Calculated properties

Crystal; Symmetry; Case; Theory; Remark; Result; experiment
Pb3ZnTe4; Cmmm; -; WC; doubtful: it includes the strain energy of another functional's geometry; formation enthalpy -0.28 eV atom⁻¹; -
NbWO5; Amm2; -; PBE; -; formation enthalpy -2.36 eV atom⁻¹; -
InBPAs; Pmm2; -; PET-OMat-S (machine-learned potential); -; formation enthalpy 0.13 eV atom⁻¹; -
CoNi3Si8; Pmmm; (001)-plane biaxial strain: -1%; PBE; -; atomic volume 13.0 Å³ per atom; -
ordered Mg0.6Cd0.2Hg0.2S0.2Se0.8; Pm; (001)-plane biaxial strain: +2.4%; PBE; -; electron band mass 0.10 m_e; -
TlLaMoO5; P4/nmm; at 3 GPa; HSE06@PBE; -; calculated band gap 4.28 eV; -
Hf2TiGeO8; Cm; (001)-plane biaxial strain: +0.5%; PBEsol; -; atomic volume 13.1 Å³ per atom; -
PbSiC2; R3m; -; CHGNet 0.3.0+D3(BJ) (machine-learned potential); -; atomic volume 13.8 Å³ per atom; -
cubic LaScO3; -; -; WC; -; calculated minimum direct energy gap 2.759 eV; LaScO3 (Pnma): band gap = 6.0 eV (onset of optical conductivity)
InGaS3; C2/m; (001) biaxial strain, ε∥ = +1%, ε⊥ = 0; r2SCAN; doubtful; direction-averaged hole mass mh (harmonic mean) 1.028 m_e; -
Sc3GaGe; Pm-3m; -; rev-vdW-DF2; -; atomic volume 25.0 Å³ per atom; -
Sn2GeSi5; R3m; +1% biaxial strain in the (100) plane; PBEsol; -; atomic volume 24.0 Å³ per atom; -
GaBi; F-43m; lattice parameters set to GaSb values; PBEsol; -; "Hill shear modulus 21.98 GPa; E_VRH 59.45 GPa; c11 85.94 GPa; c12 57.74 GPa; c44 29.60 GPa; VRH Poisson's ratio 0.352"; -
rhombohedral LaAlO3; R-3c; -; MACE-MPA-0 (machine-learned potential); -; energy relative to the I4/mcm phase -1.00 meV atom⁻¹; -
InF3; R-3c; -; GLLB-SC; -; calculated band gap 7.89 eV; band gap = 8.2 eV
GeSi2; I-4m2; [001] axis strained by +2%, remaining dimensions unchanged; PBE; without LO-TO splitting; highest phonon wavenumber at q = 0 (without LO–TO splitting) 460 cm-1; -
W2SeO9; P4/mmm; at 3 GPa; PBE; -; "a-axis length 3.790 Å; lattice constant c 11.26 Å; calculated density 6.062 g/cc; mean nearest-neighbor separation 1.879 Å; shortest center-to-vertex distance in the W coordination polyhedron 1.892 Å; longest W–neighbour distance in the first coordination sphere 1.911 Å"; -
NaBiHf2O6; P4/mmm; -; PET-OMAD-S (machine-learned potential); -; atomic volume 13.4 Å³ per atom; -
PbSc2Te4; R-3m; -; rVV10; -; "c33 49.32 GPa; c44 13.92 GPa; VRH Poisson's ratio 0.278"; -
ordered Sc0.6Al0.4N; C2/m; (100)-plane biaxial strain: +3%; r2SCAN; -; atomic volume 10.7 Å³ per atom; -
Hf3MoSi4; Pm; -; SCAN; -; "DOS within ~0.2 eV of EF 0.369 states/eV per atom; spin polarisation near the Fermi level -5.68 %; largest local magnetic moment (spin contribution) 0.646 μB"; -
high quartz (SiO2); -; +0.75% axial strain in the [1-100] direction; PBEsol; -; "strain energy per atom 0.307 meV atom⁻¹; uniaxial stress (+ tensile, − compressive) 0.950 GPa"; -
Re3B; Cmcm; [010] axis strained by +3%, remaining dimensions unchanged; PBE; -; "mean nearest-neighbor separation 2.263 Å; shortest center-to-vertex distance in the Re coordination polyhedron 2.249 Å; longest Re–neighbour distance in the first coordination sphere 2.277 Å"; -
orthorhombic SnSe; Pnma; -; HSE06; -; calculated band gap 1.07 eV; band gap = 0.9 eV (approximate)
ordered Mg0.5Zn0.5Te; R3m; -; PBE; without LO-TO splitting; highest phonon wavenumber at q = 0 (without LO–TO splitting) 254 cm-1; -
Co4NiSi10; R-3m; (10-10)-plane biaxial strain: +1.6%; PET-OMAD-S (machine-learned potential); -; atomic volume 12.8 Å³ per atom; -
wurtzite CdTe; P63mc; -0.5% uniaxial strain along [0001]; MACE-MPA-0+D3(BJ) (machine-learned potential); -; "strain energy per atom 0.134 meV atom⁻¹; uniaxial stress (+ tensile, − compressive) -0.250 GPa"; -
ordered Ge0.25Si0.75C; Cm; -; r2SCAN; -; electron band mass 0.35 m_e; -
HfZr2N3; Cmcm; (001)-plane biaxial strain: -3%; LAK; -; DOS within ~0.4 eV of EF 0.277 states/eV per atom; -
HfTa2N3; P-3m1; -; PET-OMat-S (machine-learned potential); -; atomic volume 11.1 Å³ per atom; -
TiMo2; Fmmm; -1% uniaxial strain along [010]; PBE; -; "a-axis length 3.160 Å; lattice constant b 4.524 Å; lattice constant c 13.32 Å; calculated density 8.367 g/cc; mean nearest-neighbor separation 2.709 Å; shortest center-to-vertex distance in the Ti coordination polyhedron 2.740 Å"; -
PtNi3; P2/m; at 8 GPa; PBE; -; "longest Ni–neighbour distance in the first coordination sphere 3.065 Å; dilatation ΔV/V -3.667 %"; -